[MACE-MPA-0 (machine-learned potential)] Rb2CdO2 in I4/mmm: lowest Γ-point phonon frequency excluding acoustic modes (imaginary reported as negative) = 62.78 cm⁻¹
[DFT (PBEsol)] Ti2PtLiIn2 in P-6m2: formation energy = -0.35 eV/atom
[r2SCAN+rVV10] MgTi2O4 in Fd-3m, +1% biaxial strain in the (110) plane: density of states N(E) averaged over approximately EF ± 0.4 eV = 0.595 states/eV per atom
[PET-OMat-S (machine-learned potential)] In3AlSbAs3 in R3m: Hill shear modulus = 26.05 GPa, polycrystalline Young's modulus (Hill) = 66.28 GPa, elastic tensor component C11 = 88.90 GPa, elastic tensor component C12 = 31.63 GPa, elastic tensor component C13 = 25.30 GPa, elastic tensor component C33 = 94.50 GPa
[DFT (r2SCAN)] Rb2Li2Cd2SeS3 in C2: formation energy = -1.25 eV/atom
[hybrid DFT (HSE06)] In2Ga2AlN5 in I-4m2: calculated minimum direct energy gap = 1.972 eV, directional harmonic mean hole mass ⟨1/mh*⟩⁻¹ = 0.387 mₑ
[DFT (PBEsol)] KNbO3 (potassium niobium oxide) in Amm2, -0.8% biaxial strain in the (010) plane (remark: without LO-TO splitting): highest phonon wavenumber at q = 0 (without LO–TO splitting) = 576 cm⁻¹; vs experiment: unstrained KNbO3 (orthorhombic perovskite, Amm2): highest zone-centre phonon = 602 cm⁻¹ (ceramic, 300 K, Raman scattering)
[DFT (r2SCAN)] ErScO2 in R-3m: density of states N(E) averaged over approximately EF ± 0.2 eV = 1.335 states/eV per atom, average Fermi velocity = 0.815 10⁵ m/s, spin polarization around the Fermi energy = -87.89 %, highest spin moment of any atom = 2.750 μ_B
[hybrid DFT (HSE06)] Ti3Ir in Immm: lowest Γ-point phonon frequency excluding acoustic modes (imaginary reported as negative) = 154.0 cm⁻¹
[MACE-MPA-0+D3(BJ) (machine-learned potential)] AsSI (arsenic sulfoiodide) in P21/m (remark: doubtful: the cell is unstable against strain in DFT): Hill shear modulus = 8.28 GPa, polycrystalline Young's modulus (Hill) = 22.36 GPa, Poisson's ratio (Voigt–Reuss–Hill average) = 0.350
[SCAN+rVV10] Al3As3Si3SeS2 in P31m: average volume per atom = 23.0 A^3/atom
[HSEsol] BaMgCdSb2 in F222: highest Gamma-point phonon wavenumber of the calculated cell = 244.1 cm⁻¹